We ran r²SCAN on PbSrHf2O6 [I-42m] (remark: doubtful) and found that its electron effective mass m* is 0.47 m₀.
We ran MACE-MPA-0 (machine-learned potential) on TiSi2C3 [P3m1] and found that its atomic volume is 11.4 A^3/atom.
When trinickel aluminide [#123] (on the lattice of Cu3Al) is calculated with LDA, the magnetic moment per atom is 0.18 μ_B/atom. Measurements on unstrained Ni3Al (Pm-3m) find a net moment of 0.0563 μB/atom (at a low temperature).
When the strontium lanthanum copper oxide SrLaCuO₄ [#107] is calculated with LDA, the formation energy from the elements is -2.58 eV/atom.
When NbReS₂Se₂ [#160] is calculated with PBE+D3(BJ), the atomic volume is 18.6 A^3/atom.
When Sn₂S₃Se [#156] (at 1.5 GPa) is calculated with LDA (remark: doubtful), the orientationally averaged electronic relative permittivity εr,∞ is 10.84.
We ran PBEsol on the lanthanum scandium aluminum oxide La₂ScAl₃O₉ [#65] (remark: doubtful: it includes the strain energy of another functional's geometry) and found that its formation energy from the elements is -3.21 eV/atom.
We ran PBEsol on NbVCSn [#156] (at 12 GPa) and found that its electronic DOS in a window of about ±0.2 eV centered on the Fermi energy is 0.779 states/eV per atom, its electron spin polarization in an energy window around EF is -2.35 % and its largest on-site spin moment is 0.697 Bohr magnetons.
We ran PBE on Ni₂AuAg intermetallic [#12] (no spin) and found that its calculated band-gap energy is 0.00 eV.
We ran CHGNet 0.3.0 (machine-learned potential) on Cu3Au-type PdCu₃ (remark: without LO-TO splitting) and found that its highest optical phonon frequency at Γ is 191 cm-1.
We ran GFN1-xTB (tight binding) on GeSi₂ [#119] (+1% uniaxial strain along [001]) and found that its atomic volume is 22.8 A^3/atom.
We ran PBEsol on the lithium vanadium hydride LiVH₄ [#109] (remark: not the ground state; doubtful) and found that its largest on-site spin moment is 1.759 Bohr magnetons.
We ran PBE on SnGeN₂ [#46] (+1% biaxial strain in the (001) plane, other dimensions held) and found that its direction-averaged hole mass mh (harmonic mean) is 0.667 m₀, its energy relative to the unstrained structure is 1.858 meV per atom and its average in-plane stress (tensile positive) is 2.265 GPa.
We ran PBE on the sodium indium sulfide NaIn₅S₈ [#216] and found that its Poisson's ratio (Hill) is 0.383.
We ran PBE on Pt₃NiGe₂Si₂ [#6] and found that its formation energy from the elements is -0.53 eV/atom.
When the tungsten molybdenum oxide WMo₃O₁₂ [#6] (+1.2% biaxial strain in the (001) plane) is calculated with rVV10, the energy relative to the unstrained structure is 2.657 meV per atom and the average in-plane stress (tensile positive) is 2.662 GPa.